{"compound": "GaAl6P7", "space_group": "R3m", "method": "MACE-MPA-0+D3(BJ) (machine-learned potential)", "bulk modulus [GPa]": 99}
{"compound": "Gd2NCl2I", "space_group": "Pbcn, no. 60", "method": "PBE+U", "formation energy [eV/atom]": -2.19}
{"compound": "magnesium nickel phosphide (MgNi2P)", "space_group": "Pnma, no. 62", "system": "+1% uniaxial strain along [001]", "method": "DFT-PBE", "density of states within about 0.4 eV of the Fermi level [states/eV per atom]": 0.384}
{"compound": "hafnium tin oxide (HfSnO4)", "space_group": "P4/mmm, no. 123", "method": "GW (G₀W₀@PBE)", "theoretical smallest direct gap [eV]": 2.055}
{"compound": "ordered In0.25Al0.75N", "space_group": "P3m1, no. 156", "system": "at 8 GPa", "method": "DFT (LDA)", "hole mass (harmonic mean over directions) [m_e]": 0.760}
{"compound": "Nb5CN4", "space_group": "R-3m, no. 166", "system": "at 20 GPa", "method": "DFT-r2SCAN", "volume [Å³/atom]": 10.3}
{"compound": "hafnium tungsten vanadium silicide (HfWV2Si4)", "space_group": "Pm, no. 6", "method": "DFT-PBEsol", "theoretical band gap [eV]": 0.00}
{"compound": "barium aluminum germanide (BaAlGe)", "space_group": "P-6m2, no. 187", "method": "DFT-r2SCAN", "volume [Å³/atom]": 28.5}
{"compound": "D022 niobium trialuminide", "method": "DFT-PBEsol", "bulk modulus [GPa]": 134}
{"compound": "ruthenium cobalt platinum silicide (RuCoPt2Si8)", "space_group": "P2/m, no. 10", "system": "at 2.5 GPa", "method": "WC", "theoretical band gap [eV]": 0.00}
{"compound": "hafnium niobium oxide (HfNbO4)", "space_group": "P21/c, no. 14", "method": "DFT-PBE", "density [g/cm³]": 7.449, "mean distance to the nearest neighbour [Å]": 2.060, "lattice constant a [Å]": 5.778, "lattice constant b [Å]": 4.859, "lattice constant c [Å]": 5.837, "β of the conventional cell [°]": 114.1}
{"compound": "indium gallium oxide (InGaO3)", "space_group": "Cm, no. 8", "observed": "InGaO3 (β-Ga2O3 type, C2/m): band gap = 3.3 eV (approximate)", "method": "HSE06@PBE", "theoretical band gap [eV]": 2.51}
{"compound": "ScGa2PO7", "space_group": "Cm", "system": "-1.5% uniaxial strain along [010]", "method": "DFT (LDA)", "remark": "doubtful", "hole mass (harmonic mean over directions) [m_e]": 7.274}
{"compound": "SnSi5C6", "space_group": "Pm", "system": "+1.5% biaxial strain in the (001) plane", "method": "PBE0@PBE", "theoretical smallest direct gap [eV]": 2.716}
{"compound": "cubic perovskite cesium calcium bromide", "system": "at 6 GPa", "method": "DFT-HSE06", "theoretical smallest direct gap [eV]": 6.020}
{"compound": "wurtzite InP", "space_group": "P63mc", "observed": "InP (P63mc): hole mass = 0.25 m_e (nanostructure, in the basal plane, magneto-photoluminescence up to 29 T)", "method": "DFT-PBE", "hole mass (harmonic mean over directions) [m_e]": 0.129}
{"compound": "α-quartz silica", "space_group": "P3221, no. 154", "system": "+0.8% biaxial strain in the (0001) plane", "observed": "unstrained SiO2 (P3221): volume = 12.56 Å³/atom (diffraction)", "method": "non-SCC DFTB (tight binding)", "volume [Å³/atom]": 12.5}
{"compound": "ordered Ge1.5Si1.5N4", "space_group": "P-6, no. 174", "system": "+2% biaxial strain in the (0001) plane, other dimensions held", "method": "DFT-PBE", "energy relative to the unstrained cell [meV/atom]": 13.73, "mean in-plane stress, positive in tension [GPa]": 9.127}
{"compound": "TiSeTe", "system": "freestanding sheet, on the lattice of MoSeTe", "method": "PET-OMAD-S (machine-learned potential)", "lowest optical phonon at the zone centre (negative if imaginary) [cm⁻¹]": 65.21}
{"compound": "lead hafnium zirconium oxide (Pb2HfZrO6)", "space_group": "R3m, no. 160", "method": "vdW-DF-cx", "electron effective mass [m_e]": 0.36}
{"compound": "molybdenum ruthenium phosphide (Mo3Ru3P2)", "space_group": "Pm, no. 6", "method": "DFT-PBEsol", "lattice constant a [Å]": 5.061, "lattice constant b [Å]": 2.965, "lattice constant c [Å]": 7.483, "density [g/cm³]": 9.656, "mean distance to the nearest neighbour [Å]": 2.423, "β of the conventional cell [°]": 90.55}
{"compound": "indium scandium nitride (In5ScN6)", "space_group": "Cm, no. 8", "method": "DFT-PBEsol", "remark": "doubtful: it includes the strain energy of another functional's geometry", "formation energy [eV/atom]": -0.28}
{"compound": "tin dioxide", "space_group": "C2221, no. 20", "observed": "SnO2 (rutile, P42/mnm): highest zone-centre phonon = 782 cm⁻¹ (single crystal, B2g, Raman active)", "method": "DFT-r2SCAN", "remark": "without LO-TO splitting", "highest zone-center phonon [cm-1]": 948}
{"compound": "TaAl5C4Si2", "space_group": "P-3m1, no. 164", "method": "PBE+SOC", "density of states within about 0.4 eV of the Fermi level [states/eV per atom]": 0.244}